BSi2As (space group I-42d), +1.5% biaxial (001) strain at constant perpendicular cell length; r2SCAN (remark: without LO-TO splitting); highest optical phonon frequency at Γ 725 1/cm
Na2ScPS4 (space group P2/m); r²SCAN+D3(BJ)-ATM (remark: without LO-TO splitting); highest optical phonon frequency at Γ 371 1/cm
ZrAl2 (space group P6/mmm), ε_[1-100] = -3%, uniaxial; HSE06 (remark: without LO-TO splitting); highest optical phonon frequency at Γ 444 1/cm
MgVN2 (space group R-3m); PBEsol (remark: without LO-TO splitting); highest optical phonon frequency at Γ 714 1/cm
RuRh4Ti5 (space group P4/mmm); r2SCAN (remark: without LO-TO splitting); highest optical phonon frequency at Γ 299 1/cm
orthorhombic KNbO3, +2.4% biaxial (001) strain at constant perpendicular cell length; r2SCAN (remark: without LO-TO splitting); highest optical phonon frequency at Γ 599 1/cm; vs experiment: unstrained KNbO3 (orthorhombic perovskite, Amm2): highest zone-centre phonon = 600 cm⁻¹ (ceramic, 300 K, Raman)
Ruddlesden–Popper Sr3Ti2O7, applied [100]–[001] shear of +2.25%; r2SCAN (remark: without LO-TO splitting); highest optical phonon frequency at Γ 689 1/cm
NaK3TiS4 (space group P-43m); r2SCAN (remark: without LO-TO splitting); highest optical phonon frequency at Γ 401 1/cm
Zr2CSi (space group P6_3/mmc); r2SCAN (remark: without LO-TO splitting); highest optical phonon frequency at Γ 544 1/cm
CoPdNi4 (space group P3m1), ε_[11-20] = +2.4%, uniaxial; EAM (force field) (remark: without LO-TO splitting); highest optical phonon frequency at Γ 305 1/cm
NiSnF6 (space group R-3), ε_[0001] = -3%, uniaxial; PBEsol (remark: without LO-TO splitting); highest optical phonon frequency at Γ 581 1/cm
CaCu2AgZn2 (space group P-3m1); r2SCAN (remark: without LO-TO splitting); highest optical phonon frequency at Γ 204 1/cm
Si2CSn (space group Fmm2), -1.5% (010) biaxial strain; r2SCAN (remark: without LO-TO splitting); highest optical phonon frequency at Γ 696 1/cm
SrMoF6 (space group P312), +1.6% biaxial (11-20) strain at constant perpendicular cell length; PET-OMat-S (machine-learned potential) (remark: without LO-TO splitting); highest optical phonon frequency at Γ 570 1/cm
w-BN, applied [11-20]–[1-100] shear of +1.5%; PBEsol (remark: without LO-TO splitting); highest optical phonon frequency at Γ 1117 1/cm; vs experiment: unstrained BN (hexagonal, AA' stacking, P63/mmc): highest zone-centre phonon = 1367 cm⁻¹ (infrared spectroscopy)
tetragonal BaPbO3, +1% (100) biaxial strain; MACE-MPA-0 (machine-learned potential) (remark: without LO-TO splitting); highest optical phonon frequency at Γ 589 1/cm
Ta2Si (space group I4/mcm), ε_[100] = +1.2%, uniaxial; HSE06 (remark: without LO-TO splitting); highest optical phonon frequency at Γ 444 1/cm
Mo4N3 (space group I4/mmm), fixed Nb4N3 cell; PET-OMat-S (machine-learned potential) (remark: without LO-TO splitting); highest optical phonon frequency at Γ 506 1/cm
CsSnFBr2 (space group P2_1/m); PBEsol+D3(BJ) (remark: without LO-TO splitting); highest optical phonon frequency at Γ 419 1/cm
ordered Cd0.2Hg0.4Mg0.4Te (space group R3m); PET-OMAD-S (machine-learned potential) (remark: without LO-TO splitting); highest optical phonon frequency at Γ 260 1/cm
Ag2GaBSSe3 (space group P1); r²SCAN+D3(BJ)-ATM (remark: without LO-TO splitting); highest optical phonon frequency at Γ 603 1/cm
ZnSnBr6 (space group R-3); r2SCAN (remark: without LO-TO splitting); highest optical phonon frequency at Γ 195 1/cm
Ta3S2 (space group I4/mmm), fixed V3S2 cell; rVV10 (remark: doubtful: a control may not isolate what it is meant to, or may not be quite as described; without LO-TO splitting); highest optical phonon frequency at Γ 393 1/cm
Be2Zn3Se5 (space group R3m); PBEsol (remark: without LO-TO splitting); highest optical phonon frequency at Γ 543 1/cm
Cu2MoBr6 (space group R-3), +2.4% biaxial (0001) strain at constant perpendicular cell length; rVV10 (remark: without LO-TO splitting); highest optical phonon frequency at Γ 208 1/cm
RuPtO4 (space group Cmmm), +1.2% (001) biaxial strain; HSE06 (remark: doubtful: the run may have ended in a false, metastable or unconverged electronic or spin state; without LO-TO splitting); highest optical phonon frequency at Γ 749 1/cm
SrSnF6 (space group Fm-3m); r2SCAN (remark: without LO-TO splitting); highest optical phonon frequency at Γ 620 1/cm
CuScSe2 (space group I-42d); PET-OMat-S (machine-learned potential) (remark: without LO-TO splitting); highest optical phonon frequency at Γ 273 1/cm
Fe3Ge (space group Pm-3m), -1% uniaxial strain along [111]; PBEsol (remark: without LO-TO splitting); highest optical phonon frequency at Γ 293 1/cm
ScTaO4 (space group Pnc2); MACE-MPA-0+D3(BJ) (machine-learned potential) (remark: without LO-TO splitting); highest optical phonon frequency at Γ 840 1/cm
Pb4GeS3Se2 (space group I4mm), on the lattice of Pb4SnS3Se2; r2SCAN (remark: without LO-TO splitting); highest optical phonon frequency at Γ 272 1/cm
ordered Ta0.5Nb0.5Co2Al3 (space group I4/mmm), +1% biaxial (100) strain at constant perpendicular cell length; PBEsol (remark: without LO-TO splitting); highest optical phonon frequency at Γ 381 1/cm